First-principles data

DFT (PBEsol) predicts that Cs2OsO2F4 (space group C2/m) has an isotropic shear modulus μ (Hill approximation) of 10.28 GPa, a Young's modulus E in the Hill approximation of 26.69 GPa, a maximum zone-centre phonon frequency ω_max of the modelled cell of 927.0 cm-1, a Poisson's ratio νH in the Hill approximation of 0.298, a longitudinal wave velocity of the polycrystalline aggregate of 2.527 km/s and a shear sound speed (polycrystalline) of 1.355 km/s. PET-OMAD-S (machine-learned potential) gives monoclinic BaCa2C3N6 (space group C2/m) an isotropic shear modulus μ (Hill approximation) of 16.48 GPa, a Young's modulus E in the Hill approximation of 45.44 GPa, a maximum zone-centre phonon frequency ω_max of the modelled cell of 2017 cm-1, a Poisson's ratio νH in the Hill approximation of 0.379, a longitudinal wave velocity of the polycrystalline aggregate of 5.364 km/s and a shear sound speed (polycrystalline) of 2.369 km/s. DFT (PBEsol) predicts that Ga7As2Sb5 (space group R3m) has an isotropic shear modulus μ (Hill approximation) of 31.89 GPa, a Young's modulus E in the Hill approximation of 80.20 GPa, a C11 of 101.4 GPa, a C12 of 35.51 GPa, a C13 of 27.70 GPa and a C33 of 111.6 GPa. MACE-MPA-0 (machine-learned potential) gives hexagonal IrAl2 (space group P-62m) an isotropic shear modulus μ (Hill approximation) of 81.93 GPa, a Young's modulus E in the Hill approximation of 213.9 GPa, a C11 of 334.3 GPa, a C12 of 170.9 GPa, a C13 of 97.98 GPa and a C33 of 274.5 GPa. PET-OMat-S (machine-learned potential) predicts that Ta2Mo3N5 (space group P-6m2) has an isotropic shear modulus μ (Hill approximation) of 171.5 GPa, a Young's modulus E in the Hill approximation of 442.5 GPa, a C11 of 588.3 GPa, a C12 of 211.9 GPa, a C13 of 227.5 GPa and a C33 of 659.4 GPa. PET-OMAD-S (machine-learned potential) predicts that orthorhombic MgZn2S2Te (space group Imm2) has an isotropic shear modulus μ (Hill approximation) of 22.27 GPa, a Young's modulus E in the Hill approximation of 59.23 GPa, a Poisson's ratio νH in the Hill approximation of 0.330, a longitudinal wave velocity of the polycrystalline aggregate of 4.601 km/s, a shear sound speed (polycrystalline) of 2.319 km/s and a Debye temperature from elastic constants of 271.5 K. rVV10 predicts that orthorhombic HRhSe2 (space group Pmn21) has an isotropic shear modulus μ (Hill approximation) of 22.08 GPa, a Young's modulus E in the Hill approximation of 55.26 GPa and a Poisson's ratio νH in the Hill approximation of 0.252. PET-OMat-S (machine-learned potential) predicts that MnScAlS2Se2 (space group P1) has an isotropic shear modulus μ (Hill approximation) of 10.07 GPa, a Young's modulus E in the Hill approximation of 27.16 GPa, a maximum zone-centre phonon frequency ω_max of the modelled cell of 402.7 cm-1, a Poisson's ratio νH in the Hill approximation of 0.348, a longitudinal wave velocity of the polycrystalline aggregate of 3.690 km/s and a shear sound speed (polycrystalline) of 1.780 km/s. PET-OMAD-S (machine-learned potential) predicts that trigonal GaAl2PN2 (space group P3m1) has an isotropic shear modulus μ (Hill approximation) of 66.45 GPa, a Young's modulus E in the Hill approximation of 171.9 GPa, a C11 of 227.7 GPa, a C12 of 100.6 GPa, a C13 of 72.03 GPa and a C33 of 304.7 GPa. PET-OMat-S+D3(BJ) (machine-learned potential) gives Hf2ZrS2Se4 (space group C2/m) an isotropic shear modulus μ (Hill approximation) of 27.52 GPa, a Young's modulus E in the Hill approximation of 66.69 GPa and a Poisson's ratio νH in the Hill approximation of 0.212. Measurements on SnS (Pnma) find a shear modulus of 23.1 GPa (at room temperature, from the speeds of sound, on a sintered polycrystal). Measurements on SnS (Pnma) at ambient pressure find a Young's modulus of 39.6 GPa (ultrasonic pulse echo), a Poisson's ratio of 0.251 (polycrystal, 97% dense, ultrasonic longitudinal and transverse speeds), a longitudinal speed of sound of 3715 m/s, or 3.715 km/s (ultrasonic pulse echo) and a transverse speed of sound of 1701 m/s, or 1.701 km/s (ultrasonic pulse echo). Measurements on SnS (orthorhombic, Pnma) at ambient pressure find a Debye temperature of 270 K (80 K). PET-OMAD-S (machine-learned potential) predicts that α-SnS (space group Pnma) (4.5 GPa) has an isotropic shear modulus μ (Hill approximation) of 32.77 GPa, a Young's modulus E in the Hill approximation of 84.36 GPa, a Poisson's ratio νH in the Hill approximation of 0.287, a longitudinal wave velocity of the polycrystalline aggregate of 4.320 km/s, a shear sound speed (polycrystalline) of 2.360 km/s and a Debye temperature from elastic constants of 282.8 K. DFT (PBEsol) predicts that NaInSTe (space group Cc) has an isotropic shear modulus μ (Hill approximation) of 6.39 GPa, a Young's modulus E in the Hill approximation of 17.53 GPa, a Poisson's ratio νH in the Hill approximation of 0.371, a longitudinal wave velocity of the polycrystalline aggregate of 2.802 km/s and a shear sound speed (polycrystalline) of 1.270 km/s. DFT (PBEsol) gives tetragonal Cs4Li4PoTe3 (space group I4mm) an isotropic shear modulus μ (Hill approximation) of 9.43 GPa, a Young's modulus E in the Hill approximation of 23.82 GPa, a C11 of 37.91 GPa, a C12 of 2.59 GPa and a C13 of 11.12 GPa. PET-OMat-S+D3(BJ) (machine-learned potential) predicts that tetragonal SrZnGeS4 (space group I-4) has an isotropic shear modulus μ (Hill approximation) of 20.59 GPa, a Young's modulus E in the Hill approximation of 52.13 GPa, a C11 of 67.66 GPa, a C12 of 24.87 GPa, a C13 of 25.55 GPa and a C33 of 50.13 GPa. MACE-MPA-0 (machine-learned potential) gives trigonal NbTi2C2N (space group P3m1) an isotropic shear modulus μ (Hill approximation) of 182.6 GPa, a Young's modulus E in the Hill approximation of 451.8 GPa, a C11 of 526.0 GPa, a C12 of 167.4 GPa, a C13 of 177.9 GPa and a C33 of 482.4 GPa. In experiments on SiO2 (P42/mnm), the shear modulus is 220 GPa (ultrasonic sound velocities), the Young's modulus is 531 GPa (ultrasonic sound velocities), the C11 is 466 GPa (stishovite, Brillouin scattering), the C12 is 199 GPa (single crystal, Brillouin scattering), the C13 is 203 GPa (stishovite (rutile structure), 298 K) and the C33 is 776 GPa (stishovite (rutile structure), 298 K). DFT (PBEsol) gives stishovite (SiO2) (space group P42/mnm) an isotropic shear modulus μ (Hill approximation) of 211.2 GPa, a Young's modulus E in the Hill approximation of 511.2 GPa, a C11 of 424.4 GPa, a C12 of 200.3 GPa, a C13 of 184.4 GPa and a C33 of 716.3 GPa.